Computed values

Au2S [Pn-3m] | HSE | volume: 25 Å³/atom [expt.: volume = 21.09 Å³/atom (diffraction)]
tetragonal ZrTiPd [P4/nmm], ε_biax = +1.6% in the (001) plane | rev-vdW-DF2 | volume: 18 Å³/atom